| formula | symmetry | case | theory | remark | result | measured |
|---|---|---|---|---|---|---|
| 1T-hafnium diselenide | - | - | optB88-vdW | - | polycrystalline shear modulus in the Voigt-Reuss-Hill approximation 26.41 GPa; VRH Young's modulus 64.63 GPa; second-order elastic constant C11 121.7 GPa; second-order elastic constant C12 25.49 GPa; second-order elastic constant C13 12.44 GPa | - |
| trigonal As2 Ga3 P1 | P3m1, #156 | on the lattice of Al3PAs2 | DFT-HSE06 | - | calculated lowest direct bandgap 1.468 eV | - |
| rhombohedral Ge1 Hf1 O6 Zn2 | R3, #146 | at 4 GPa | WC | - | calculated energy band gap 3.18 eV | - |
| Ir4Ni2Ge3 | Amm2 | - | PET-OMat-S (machine-learned potential) | - | polycrystalline shear modulus in the Voigt-Reuss-Hill approximation 40.65 GPa; VRH Young's modulus 114.7 GPa | - |
| tetragonal cerium lanthanum cobalt silicide CeLaCo2Si2 | P4mm, #99 | +1% biaxial strain in the (001) plane | DFT-PBE | doubtful | density of states within about 0.2 eV of the Fermi energy 1.336 states/eV per atom; near-E_F spin polarization 72.56 % | - |
| orthorhombic tungsten molybdenum oxide W2MoO9 | Cmmm, #65 | - | DFT-PBEsol | - | calculated lowest direct bandgap 0.992 eV | - |
| tetragonal potassium tetrafluorogallate | I-4m2, #119 | - | DFT-r2SCAN | - | harmonic average of the effective mass of holes over crystal directions 3.794 m_0 | - |
| tetragonal vanadium iron nickel boride VFeNiB | I-4, #82 | - | DFT-PBE | - | largest on-site spin moment 1.580 μB | - |
| orthorhombic potassium scandium tin oxide KScSn2O6 | Amm2, #38 | - | DFT-PBE | - | calculated lowest direct bandgap 1.691 eV | - |
| rhombohedral SbI3 | R-3 | +0.5% biaxial strain in the (0001) plane | HSE06@PBE | - | calculated energy band gap 2.57 eV | unstrained SbI3 (R-3): band gap = 2.1 eV (single crystal, 295 K, optical absorption) |
| tetragonal BST50 | P4/mmm, #123 | -2.4% biaxial strain in the (100) plane | CHGNet 0.3.0 (machine-learned potential) | - | strain-induced change in total energy 13.84 meV per atom; mean in-plane stress (negative in compression) -7.636 GPa | - |
| monoclinic magnesium zinc oxide Mg2ZnO3 | C2/m, #12 | -1% biaxial strain in the (001) plane | DFT-PBEsol | - | volume per atom 9.4 A^3/atom | - |
| cubic strontium titanium tin oxide Sr2TiSnO6 | Fm-3m, #225 | +2% biaxial strain in the (001) plane, other dimensions held | rigid-ion Morse (force field) | - | strain-induced change in total energy 11.08 meV per atom; mean in-plane stress (negative in compression) 6.590 GPa | - |
| triclinic Al2 As3 Ga1 In1 Sb1 | P1, #1 | P1 order with 54% unlike pairs | PET-MAD-S 1.6 (machine-learned potential) | - | E_form -0.42 eV per atom | - |
| WMoP2I2 | Pmc21 | at 2 GPa | r2SCAN+D3(BJ) | - | density of states within about 0.4 eV of the Fermi energy 0.545 states/eV per atom | - |
| trigonal bismuth tantalum carbide BiTaC2 | P3m1, #156 | - | DFT (LDA) | doubtful: it includes the strain energy of another functional's geometry | E_form 0.84 eV per atom | - |